Simulation summary

With PBEsol+SOC, we obtain for lithium ruthenate (space group Immm) a magnetic moment of 0.19 μB/atom.
Calculations on Ba2LaRuO6 (space group P-1) with PBEsol+SOC yield a magnetic moment of 0.30 μB/atom.
Calculations on Sc3CoPt2 (space group P4/mmm) ((001) biaxial strain, ε = -1.5%) with r2SCAN+SOC (remark: doubtful) yield a magnetic moment of 0.15 μB/atom.
Calculations on FeAl5 (space group P-62m) (spins alternating (10-11) planes) with DFT (PBEsol) yield a magnetic moment of 0.00 μB/atom.
With DFT (PBEsol), we obtain for CsCrS2 (space group Immm) (antiferromagnetic order between adjacent (100) planes) a magnetic moment of 0.00 μB/atom.
Calculations on NbV4Co (space group F-43m) with AM05 yield a magnetic moment of 0.29 μB/atom.
Calculations on ScHfCoZn (space group P4mm) with DFT (r2SCAN) yield a magnetic moment of 0.18 μB/atom.
Calculations on Fe3As (space group Pm-3m) with hybrid DFT (HSE06) yield a magnetic moment of 2.28 μB/atom.
Calculations on GdAgOS (space group P4/nmm) (on the lattice of GdAgOSe) with PBEsol+U+SOC yield a magnetic moment of 1.74 μB/atom.
Calculations on FePt5 (space group C2/m) ((100) biaxial strain, ε = -1%) with DFT (PBEsol) yield a magnetic moment of 0.74 μB/atom.
Calculations on Li2MnCl4 (space group I-42m) (+0.8% biaxial strain in the (001) plane) with hybrid DFT (HSE06) yield a magnetic moment of 0.71 μB/atom.
Calculations on La2MnZnAs2S2 (space group P-4m2) with DFT (PBEsol) yield a magnetic moment of 0.00 μB/atom.
Calculations on La2CoCrO6 (space group R-3) with vdW-DF-C09 yield a magnetic moment of 0.30 μB/atom.
With DFT (r2SCAN), we obtain for CoAg2Ni6Cu6 (space group Fmm2) (external pressure of 4 GPa) a magnetic moment of 0.37 μB/atom.
Calculations on Ti3RuCoCu (space group I4/mmm) (+1.5% biaxial strain in the (001) plane) with TASK yield a magnetic moment of 0.03 μB/atom.
Calculations on Ti3Au5 (space group P4/mmm) with DFT (PBEsol) yield a magnetic moment of 0.00 μB/atom.
With DFT (r2SCAN), we obtain for TiCo5 (space group Cm) ((010) biaxial strain, ε = +1.5%) (remark: doubtful: a reported test of magnetic order or of stability may not show what is said of it) a magnetic moment of 1.11 μB/atom.
Calculations on V3Se4 (space group P-1) (-1.5% uniaxial strain parallel to [001]) with DFT (PBEsol) yield a magnetic moment of 0.00 μB/atom.
With DFT (PBEsol), we obtain for MnGa2SbO8 (space group Cmmm) a magnetic moment of 0.17 μB/atom.
Calculations on Co3Ni3Ru2 (space group Pmmm) with hybrid DFT (HSE06) yield a magnetic moment of 1.42 μB/atom.
With hybrid DFT (HSE06), we obtain for lead manganese tungstate (space group C2/m) (collinear up-up-down state) a magnetic moment of 0.17 μB/atom.
Calculations on Mn3Cr5Fe3Si5 (space group R3m) ((0001) biaxial strain, ε = -1.5%) with DFT (r2SCAN) (remark: doubtful) yield a magnetic moment of 0.06 μB/atom.
With hybrid DFT (HSE06), we obtain for MnFePtNi5 (space group Amm2) a magnetic moment of 1.43 μB/atom.
With hybrid DFT (HSE06), we obtain for kagome iron germanide a magnetic moment of 1.35 μB/atom. As measured, FeGe (cubic B20, P213) has a saturation moment per atom of 0.5 μB.
With DFT (PBEsol), we obtain for Sc3Fe2RuSi3 (space group Amm2) a magnetic moment of 0.07 μB/atom.
With AM05, we obtain for CoAuAgIn (space group I-4m2) (at 3 GPa) a magnetic moment of 0.00 μB/atom.
Calculations on NbMoPt6 (space group P4/mmm) with DFT (PBEsol) yield a magnetic moment of 0.33 μB/atom.
With PBEsol+SOC, we obtain for Mn2HgGa (space group P4/mmm) a magnetic moment of 1.40 μB/atom.
Calculations on ordered Mg0.5Cd0.5CoO2 (space group Cmmm) with PBEsol+SOC yield a magnetic moment of 0.73 μB/atom.
Calculations on alpha-nickel molybdate (space group C2/m) ((100) biaxial strain, ε = +1.6%) with DFT (r2SCAN) yield a magnetic moment of 0.33 μB/atom.
Calculations on ferrous oxide (space group I4/mmm) with DFT (LDA) (remark: not the ground state) yield a magnetic moment of 0.00 μB/atom.
Calculations on MnNi3Pt (space group I4mm) with HSEsol (remark: not the ground state) yield a magnetic moment of 1.34 μB/atom.